Computed values

r2SCAN gives InZn (C2/m) a calculated bandgap of 0.00 eV. HSE06+D3(BJ) gives 3R-TaS2 (R3m) (-3% uniaxial strain along [0001]) a calculated bandgap of 0.00 eV. HISS gives orthorhombic CaGeO3 perovskite (+1% axial strain in the [001] direction) a calculated bandgap of 4.79 eV. TM gives In5AlN3P3 (P3m1) a calculated bandgap of 0.00 eV. AM05 predicts that Hg7Se6Te (R3m) (under 2 GPa pressure) has a calculated bandgap of 0.00 eV. HSE06 gives K2Ba2AsP (P-4m2) a calculated bandgap of 1.63 eV. HSE06 predicts that hcp Mg (P63/mmc) has a calculated bandgap of 0.00 eV. In the lab, it shows a band gap of 0 eV (hex, a metal, no gap). HSE06 gives In5P2As3 (I-4m2) a calculated bandgap of 0.74 eV. In the lab, In5P2As3 (alloy, F-43m) shows a band gap of 0.79 eV (film, 77 K, photoluminescence). AK13 predicts that Sc2AlN3 (Immm) (uniaxial ε_[010] = +3.6%, ε_⊥ = 0) has a calculated bandgap of 1.31 eV. HSE06 gives HgBeZn2S2Se2 (P2) (+1.5% shear strain between [001] and [010]) a calculated bandgap of 2.08 eV. HSEsol+SOC gives Sc3Zn2Ga (P-3m1) (biaxial ε_∥ = +1.6%, (0001) plane) a calculated bandgap of 0.00 eV. HSE06 gives Ca2MgO3 (Immm) (under 3 GPa pressure) a calculated bandgap of 5.89 eV. r2SCAN gives ZrAgSi (P-6m2) a calculated bandgap of 0.00 eV. PBEsol predicts that BaScAgSe3 (Cmcm) has a calculated bandgap of 0.77 eV. r2SCANh gives Al4P2AsSb (P3m1) a calculated bandgap of 1.22 eV. M05 predicts that Sr4ZnCdP2As2 (Pm) has a calculated bandgap of 1.98 eV. HSE06 predicts that BaZn2Al3 (P6/mmm) has a calculated bandgap of 0.00 eV. TASK predicts that GaAl2N3 (Imm2) (biaxial ε_∥ = +2%, (001) plane) has a calculated bandgap of 4.49 eV. Measurements on GaAl2N3 (alloy, P63mc) find a band gap of 4.87 eV (film, optical transmittance and reflectance). rev-vdW-DF2 gives RbRhTe2 (R3m) a calculated bandgap of 0.50 eV. HSE06 predicts that MgGa (Cmmm) has a calculated bandgap of 0.00 eV. M06-HF gives YZnPO (P4/nmm) a calculated bandgap of 5.88 eV. SCAN+rVV10 predicts that LaYAgAl (P4mm) (constrained to the LaYAgZn lattice) has a calculated bandgap of 0.00 eV. HSE06 gives HfRh2Ga (Immm) a calculated bandgap of 0.00 eV. TPSSh gives Rb3NbSe4 (I-43m) a calculated bandgap of 2.56 eV.